formula	space group	case	functional	cell volume per atom [Å³ per atom]	expt.
ZrLi5NAs2	P4/mmm, no. 123	-	TPSS	15	-
AlB7P8	Pmm2, no. 25	-	r2SCAN+D3(BJ)	17	-
CuYTe2	P3m1, no. 156	(10-10)-plane biaxial strain: +1.2%	DFT-LDA	27	-
SnCdSb2	P3m1, no. 156	uniaxially strained by +1% along [0001]	GGA-PBEsol	34	-
NbC	P6_3/mmc, no. 194	-	GGA-PBE	13	NbC (Fm-3m): volume 11.16 Å³/atom (diffraction)
Hf2Si2PCl	P4mm, no. 99	-	GGA-PBE	17	-
MgOsYLu	F-43m, no. 216	uniaxially strained by -0.8% along [110]	PET-OMat-S (machine-learned potential)	21	-
NbWN2Cl2	Cm	-	vdW-DF	17	-
Sn2Hf2Se3S5	Cm, no. 8	-	optB88-vdW	25	-
NbTaNa2O6	Fm-3m, no. 225	uniaxially strained by +2% along [110]	GGA-PBEsol	12	-
WTaSi4	Cmmm, no. 65	uniaxially strained by -1.5% along [001]	PET-MAD-S 1.6 (machine-learned potential)	14	-
SnAgF6	P-1, no. 2	(001)-plane biaxial strain: +1.5%	DFT-LDA	14	unstrained SnAgF6 (P-1): volume 14.73 Å³/atom (diffraction)
Al2GaInP4	P3m1, no. 156	(0001)-plane biaxial strain: -1.5%	GGA-PBEsol	21	-
FeMnGe2	P2_1, no. 4	uniaxially strained by -0.8% along [100]	GGA-PBE	13	-
TiZr2NbO8	P-4m2, no. 115	-	MACE-MPA-0 (machine-learned potential)	11	-
ZnCdMg2O4	P4/mmm, no. 123	-	optB88-vdW	11	-